Calculated properties

Measurements on GeS (Pnma) find an electron affinity of 4.11 eV (photoemission ionisation energy minus band gap). DFT (LDA) gives a two-dimensional crystal of orthorhombic GeS (No. 62) (1 ML) an EA of 3.82 eV.
DFT (LDA) predicts that rhombohedral HgZnSeTe(11-20) (No. 160) (8.6 Å slab) has an EA of 4.69 eV.
DFT (PBE) gives orthorhombic InGaSb$_2$(1 0 0) (No. 31) (8.9 Å slab) an EA of 3.77 eV.
DFT (PBE) gives a two-dimensional crystal of Sc$_4$Se$_2$Te$_3$S (remark: doubtful) an EA of 5.09 eV.
PBE+D3(BJ) gives a two-dimensional crystal of monoclinic MgZnCl$_4$ (No. 10) (N = 2 layers) an EA of 3.42 eV.
HSE06@PBE gives tetragonal Zn$_5$SeTe$_4$(1 0 0) (No. 82) (18.9 Å slab) an EA of 3.73 eV.
DFT (PBE) gives a sheet of ZnSnI6 an EA of 5.15 eV.
Experiment gives ZrO2 (phase not stated) an electron affinity of 2.4 eV. DFT (PBEsol) gives the (100) surface of ZrO2 (C2/m) (12.6 Å film) an EA of 2.88 eV.
BLYP predicts that trigonal MgZnO$_2$(11-20) (No. 156) (4.9 Å slab) has an EA of 3.20 eV.
hybrid DFT (HSE06) predicts that rhombohedral Y$_2$ScGaN$_4$(11-20) (No. 160) (4.9 Å slab) has an EA of 2.10 eV.
HSE06@PBE gives tetragonal KMgAs(1 0 0) (No. 129) (4.6 Å slab) an EA of 1.53 eV.
hybrid DFT (HSE06) predicts that trigonal LuY$_2$Ni$_3$Sb$_3$(11-20) (No. 156) (9.0 Å slab) has an EA of 3.22 eV.
hybrid DFT (HSE06) predicts that the (11-20) surface of Al2PAs (P3m1) (11.8 Å film) has an EA of 3.66 eV.
PW91 gives tetragonal YSc$_2$InN$_4$(1 0 0) (No. 119) (6.9 Å slab) an EA of 2.61 eV.
As measured, AlAs (F-43m) has an electron affinity of 3.56 eV. MS2 predicts that zincblende AlAs(1 1 0) (18.1 Å slab) has an EA of 4.41 eV.
DFT (PBEsol) predicts that orthorhombic KO$_4$Cl(0 0 1) (3.6 Å slab) has an EA of 1.67 eV.
DFT (PBE) predicts that trigonal Ca$_2$Zn$_2$S$_3$Se(11-20) (No. 156) (10.4 Å slab) has an EA of 2.78 eV.
DFT (LDA) gives a (10-11)-oriented film of BaCd$_2$Sb$_2$ (thickness ≈ 7 Å, indices referred to the ordered cell, Sr substituted for the outermost Ba) an EA of 3.71 eV.
Measurements on BN (cubic, F-43m) find an electron affinity of -0.3 eV. HSE06@PBE predicts that a sheet of r-BN (R3m) (2 layers) (remark: doubtful) has an EA of 0.96 eV.
DFT (PBEsol) predicts that the (11-20) surface of CdZnSeTe (P3m1) (4.3 Å film) has an EA of 3.34 eV.
DFT (PBE) gives tetragonal Sr$_2$TiSnO$_6$(1 0 0) (No. 87) (11.3 Å slab) an EA of 3.55 eV.
Experimentally, CdTe (zinc blende, F-43m) has an electron affinity of 4.3 eV. HSE06@PBE predicts that cubic CdTe(1 1 0) (No. 216) (6.9 Å slab) has an EA of 3.40 eV.
r²SCAN+D4 gives trigonal Cd$_3$MgZn$_2$O$_6$(10-10) (No. 157) (5.1 Å slab) an EA of 4.27 eV.
DFT (LDA) gives a two-dimensional crystal of rhombohedral InGaSe$_2$ (No. 160) (1 ML) (remark: doubtful) an EA of 4.56 eV.